{"compound": "In", "space_group": "#221", "lab value": "In (I4/mmm): volume = 25.49 Å³/atom (diffraction)", "method": "DFT-r2SCAN", "volume [Å³/atom]": 27.9}
{"compound": "Co3Rh", "space_group": "#65", "method": "MACE-MPA-0 (machine-learned potential)", "ΔEf [eV atom⁻¹]": 0.05}
{"compound": "Cu7InO4", "space_group": "#12", "system": "+3.6% (001) biaxial strain", "method": "optB88-vdW", "direction-averaged hole mass mh (harmonic mean) [m₀]": 1.193, "E_strained − E_unstrained [meV per atom]": 2.968, "half-trace of the in-plane stress tensor (compression negative) [GPa]": 1.033}
{"compound": "cubic CsPbF3", "space_group": "Pm-3m", "method": "PET-OMat-S (machine-learned potential)", "remark": "without LO-TO splitting", "ω_max(Γ) [cm^-1]": 151}
{"compound": "Mn2FeNi", "space_group": "P2/m", "method": "DFT-r2SCAN", "total magnetic moment per atom [μB/atom]": 2.76}
{"compound": "CdGe2S5Si", "space_group": "#8", "method": "DFT-PBE", "lattice constant a [angstrom]": 11.71, "unit-cell parameter b [angstrom]": 5.346, "cell parameter along the c axis [angstrom]": 8.255, "mass density [g/cc]": 3.961, "mean distance to the closest neighbouring atom [angstrom]": 2.394, "β (conventional cell) [°]": 133.7}
{"compound": "C2K2Pt", "space_group": "#164", "system": "sheared by +1.8% between the [11-20] and [1-100] axes", "lab value": "unstrained C2K2Pt (P-3m1): highest zone-centre phonon = 1840 cm⁻¹ (powder, Raman)", "method": "DFT-PBE", "remark": "without LO-TO splitting", "ω_max(Γ) [cm^-1]": 1782}
{"compound": "Ba2YInSe5", "space_group": "Cmc21", "system": "+1% biaxial strain in the (001) plane", "method": "DFT-r2SCAN", "direction-averaged hole mass mh (harmonic mean) [m₀]": 0.614, "E_strained − E_unstrained [meV per atom]": 1.046, "half-trace of the in-plane stress tensor (compression negative) [GPa]": 0.604}
{"compound": "B2 AlNi", "space_group": "#221", "lab value": "shear modulus = 71.5 GPa (B2, 298 K), Young's modulus = 193 GPa (polycrystal, 295 K), C11 = 212 GPa, C12 = 135.4 GPa (single crystal)", "method": "RPBE", "mean density of states in a window of roughly ±0.2 eV centred on EF [states/eV per atom]": 0.442, "average Fermi velocity [10⁵ m/s]": 7.025, "modulus of rigidity (Hill average) [GPa]": 66.82, "isotropic Young's modulus in the Voigt–Reuss–Hill (VRH) scheme [GPa]": 173.9, "elastic stiffness constant C11 [GPa]": 185.8, "elastic stiffness constant C12 [GPa]": 126.0}
{"compound": "Ga2MnSe4", "space_group": "#121", "method": "DFT-r2SCAN", "remark": "doubtful: it includes the strain energy of another functional's geometry", "ΔEf [eV atom⁻¹]": -0.77}
{"compound": "Ni2GaSb", "space_group": "Pmn21", "system": "+1.2% biaxial strain in the (001) plane", "method": "DFT-PBEsol", "longest Sb–neighbour distance in the first coordination sphere [angstrom]": 2.617, "εzz (z normal to the (001) plane) [%]": -1.889}
{"compound": "MgCdZn2O4", "space_group": "Amm2", "method": "DFT-PBEsol", "lattice constant a [angstrom]": 3.319, "unit-cell parameter b [angstrom]": 7.854, "cell parameter along the c axis [angstrom]": 8.264, "mass density [g/cc]": 5.110, "mean distance to the closest neighbouring atom [angstrom]": 1.989}
{"compound": "Ga2InP3", "space_group": "#146", "method": "r2SCANh", "theoretical band-gap energy [eV]": 1.93}
{"compound": "Sc2CaHfO6", "space_group": "R3", "method": "SevenNet-l3i5 (machine-learned potential)", "ΔEf [eV atom⁻¹]": -3.44}
{"compound": "GaN", "lab value": "volume = 11.52 Å³/atom (diffraction)", "method": "GFN1-xTB (tight binding)", "volume [Å³/atom]": 13.0}
{"compound": "BaO6SrZr2", "space_group": "#44", "method": "DFT-PBEsol", "volume [Å³/atom]": 14.2}